According to DFT-r2SCAN, K2CuIO6 in Fm-3m has an average volume per atom of 12.3 Å³/atom.
At the DFT-r2SCAN level, pyrite-type MnS2 shows an average volume per atom of 18.5 Å³/atom. When it is measured, the volume is 18.76 Å³/atom (diffraction).
According to r2SCAN+U, FeCsF3 in C2/c has an average volume per atom of 16.3 Å³/atom. As measured, FeCsF3 (P63/mmc) has a volume of 16.31 Å³/atom (diffraction).
According to DFT-PBE, CuB6S3 in R-3 has an average volume per atom of 12.2 Å³/atom.
According to DFT-r2SCAN, Pb4PdMg7 in P-43m has an average volume per atom of 25.9 Å³/atom.
According to DFT-PBE, CdAu6Y in P4/mmm has an average volume per atom of 19.5 Å³/atom.
At the r2SCAN+rVV10 level, Sn2RhTlS6 in P-31m shows an average volume per atom of 26.7 Å³/atom.
At the DFT-r2SCAN level, ZrNiAl-type RuScSi shows an average volume per atom of 15.3 Å³/atom.